Crystal & Space group & System & Method & Volume per atom [Å^3/atom] & experiment \\
\hline
CaCdAsCl & R$\bar{3}$m, #166 & - & rVV10 & 25.2 & - \\
SrZnOTe & P6$_{3}$mc, #186 & under biaxial strain of +0.75% in the (10$\bar{1}$0) plane & r²SCAN & 23.7 & - \\
Al$_{3}$B$_{2}$P$_{3}$N$_{2}$ & R3m, #160 & - & PBEsol & 13.1 & - \\
LiRhSe$_{2}$ & P$\bar{3}$m1, #164 & - & r²SCAN & 18.0 & - \\
Sc$_{2}$CdGa$_{3}$ & P3m1, #156 & - & r²SCAN+SOC & 18.7 & - \\
ZrMoC$_{2}$ & P6$_{3}$/mmc, #194 & - & r²SCAN+SOC & 11.4 & - \\
ordered Mg$_{0.2}$Cd$_{0.8}$Se & R3m, #160 & under biaxial strain of -2.4% in the (0001) plane & r²SCAN+D3(BJ)-ATM & 27.2 & - \\
Hf2TiSeS5 & P1 & - & r²SCAN+D3(BJ) & 21.8 & - \\
TlBiF$_{4}$ & R$\bar{3}$m, #166 & - & vdW-DF3-opt2 & 18.5 & - \\
Li2MgSiSe3S & P1 & - & B3LYP & 23.6 & - \\
alpha-magnesium sulfate & - & - & LDA & 10.6 & volume 11.03 Å³/atom (300 K, diffraction) \\
Ga4AlN4As & I-4m2 & at 10 GPa & HSE06 & 12.3 & - \\
Ga$_{7}$N$_{5}$As$_{2}$ & R3m, #160 & - & HSE06 & 14.8 & - \\
C & Fd-3m & -2.4% uniaxial strain along [111] & LDA & 5.4 & unstrained C (Fd-3m): volume 5.67 Å³/atom (323 K, diffraction) \\
ordered Mg$_{0.5}$Zn$_{0.5}$Se & R3m, #160 & - & PET-OMat-S (machine-learned potential) & 25.3 & - \\
FrNa$_{2}$AsS$_{4}$ & I$\bar{4}$2m, #121 & under biaxial strain of +0.75% in the (100) plane & r²SCAN & 29.5 & - \\
CuBiOTe & P4/nmm, #129 & uniaxial strain ε = -1.5% along [100] & PET-MAD-S 1.6 (machine-learned potential) & 19.5 & - \\
orthorhombic tantalum(V) nitride & - & under biaxial strain of +1.5% in the (010) plane & r²SCAN & 13.0 & unstrained Ta3N5 (Cmcm): volume 12.73 Å³/atom (diffraction) \\
AgAl$_{7}$ & Fm$\bar{3}$m, #225 & - & PET-OMat-S (machine-learned potential) & 16.6 & - \\
CdHgBi$_{2}$As$_{2}$ & Pm, #6 & - & MACE-MPA-0 (machine-learned potential) & 29.3 & - \\
indium disilicate & C2/m, #12 & uniaxial strain ε = -1.6% along [010] & optB86b-vdW & 12.1 & unstrained In2Si2O7 (C2/m): volume 11.89 Å³/atom (300 K, diffraction) \\
MgBe$_{5}$S$_{2}$Te$_{4}$ & P3m1, #156 & - & MACE-MPA-0 (machine-learned potential) & 21.7 & - \\
SrSi2 & P63/mmc & - & LDA & 21.8 & SrSi2 (P4132): volume 23.26 Å³/atom (diffraction) \\
Ti$_{2}$HgCl$_{4}$ & C2/m, #12 & at a pressure of 1 GPa & r²SCAN+D3(BJ) & 23.1 & - \\